HSE06 run on Zn3Hg3Se4Te2 (Cm), +1.6% biaxial strain in the (100) plane finished: volume = 29 Å³/atom
PET-OMat-S (machine-learned potential) run on W5RuNi2 (P-4m2) finished: volume = 15 Å³/atom
r²SCAN run on ZnSr3 (P4/mmm), +2% biaxial strain in the (001) plane finished: volume = 43 Å³/atom
SOGGA11 run on BaGe2 (P6/mmm) finished: volume = 29 Å³/atom; vs measured: BaGe2 (I41/amd): volume 27.93 Å³/atom (diffraction)